crystal & space group & case & method & result & lab value \\
\hline
EuNi4B4 & P42/n & - & PBE & rigidity modulus 74 GPa; elastic modulus 196 GPa & - \\
trigonal GeSb2O6 & P312 & - & r2SCAN+D4 & net spin moment 0.00 μB per atom & - \\
cubic SrPdGe & P2_13 & - & PBE & crystal density 5.92 g/cc; ΔE vs. competing phases -13 meV/atom; cohesive energy Ec 3.76 eV/atom; total density of states (TDOS) at EF 0.23 per eV per atom & - \\
orthorhombic TaRuP & Pnma & - & r2SCAN & net spin moment 0.00 μB per atom & - \\
rhombohedral SmMg3N3 & R3m & - & r2SCAN & atomic volume 14.0 Å^3/atom & - \\
LaPtGe & Pnma & no spin & r2SCAN & ΔEf -1.14 eV/atom & - \\
cubic Pd2HgIn & Pm-3m & - & r2SCAN & ΔEf -0.40 eV/atom & - \\
hexagonal SnO (tin monoxide) & P6_3cm & - & r2SCAN & clamped-ion permittivity ε∞ computed with the r2SCAN functional 7.26 & - \\
rhombohedral Rb2Zr(BO3)2 & R-3m & - & r2SCAN+rVV10 & calculated smallest direct band-gap energy Eg,dir 4.06 eV & - \\
trigonal PbCu2S2 & P-3m1 & - & r2SCAN+rVV10 & atomic volume 18.4 Å^3/atom & - \\
orthorhombic ThNi8BeSi4 & Ima2 & - & r2SCAN & ΔEf -0.61 eV/atom & - \\
cubic Zr6CuPb & Fm-3m & - & r2SCAN & crystal density 7.94 g/cc; cohesive energy Ec 5.21 eV/atom; total density of states (TDOS) at EF 0.69 per eV per atom & - \\
rhombohedral B6P (boron subphosphide) & R-3m & - & r2SCAN+rVV10 & crystal density 2.61 g/cc; ΔE vs. competing phases -184 meV/atom; cohesive energy Ec 6.23 eV/atom & density = 2.6 g/cm³ (rhombohedral) \\
hexagonal KZnP & P6_3/mmc & - & r2SCAN & atomic volume 24.2 Å^3/atom & volume = 24.48 Å³/atom (diffraction) \\
orthorhombic Li2TiN2 & Pmma & - & HSE06 & net spin moment 0.00 μB per atom & - \\
cubic CsKZrF6 & F-43m & - & r2SCAN0 & ΔEf -3.75 eV/atom & - \\
orthorhombic CaNiGe & Pnma & - & PBE & crystal density 5.20 g/cc; ΔE vs. competing phases 16 meV/atom; cohesive energy Ec 4.00 eV/atom; total density of states (TDOS) at EF 0.68 per eV per atom & - \\
Tl2PbSb2O5 & Imm2 & - & HSE06 & calculated Eg 1.62 eV & - \\
monoclinic Mo7O(P2O7)6 & Cm & - & r2SCAN & atomic volume 13.6 Å^3/atom & - \\
KCuCr2S4 & C2 & - & a learned potential, on a structure that the potential relaxed and DFT didn't & MLIP-relaxed volume (no DFT relaxation) 17.61 Å^3/atom; ΔEf with both energy and relaxation from an ML potential instead of DFT -0.904 eV/atom; MLIP energy above competing phases (MLIP-relaxed structure, no DFT relaxation) 32 meV/atom & - \\
rhombohedral Nb3Ni7B2 & R-3m & - & r2SCAN & maximum atomic magnetic moment μ_max 0.63 μ_B; μ0M 0.00 T; abs((N_↑ − N_↓)/(N_↑ + N_↓)) at EF 0.0 %; magnetic energy difference ΔE = E_other − EFM (lowest-energy other order) -5 meV per magnetic atom & - \\
Rb2ReBr6 & Fm-3m & - & r2SCAN+rVV10 & calculated smallest direct band-gap energy Eg,dir 1.83 eV & - \\
rhombohedral NaBiTe2 & R-3m & - & r2SCAN & net spin moment 0.00 μB per atom & - \\
Li2CoFeO4 & P2/m & - & r2SCAN & calculated Eg 0.75 eV & - \\
cubic Ir2CuSn & Fm-3m & - & PBE & net spin moment 0.00 μB per atom & - \\
hexagonal TiRuAs & P-62m & - & r2SCAN+rVV10 & ΔEf -0.79 eV/atom & - \\
wurtzite manganese(II) oxide & P6_3mc & transition: Néel & r2SCAN+U linear response & Curie-Weiss temperature from linear response -839 K & MnO (fcc, Fm-3m): Curie-Weiss temperature = -610 K \\
tetragonal ThOs4B4 & P4_2/n & - & r2SCAN & crystal density 14.92 g/cc; ΔE vs. competing phases -47 meV/atom; cohesive energy Ec 7.50 eV/atom; total density of states (TDOS) at EF 0.05 per eV per atom & - \\
Fe3Cr2O6 & P-1 & - & r2SCAN+U & crystal density 5.34 g/cc; ΔE vs. competing phases 99 meV/atom & - \\
orthorhombic CuFeO(AsO4) & Pnma & - & r2SCAN & crystal density 4.83 g/cc; ΔE vs. competing phases 7 meV/atom; cohesive energy Ec 4.50 eV/atom & - \\
B2 PdAl & - & - & PBE & rigidity modulus 52 GPa; elastic modulus 139 GPa & - \\
orthorhombic AgCo2GaSe4 & Pmn2_1 & - & r2SCAN+rVV10 & maximum atomic magnetic moment μ_max 2.27 μ_B; μ0M 0.00 T; magnetic energy difference ΔE = E_other − EFM (lowest-energy other order) -115 meV per magnetic atom & - \\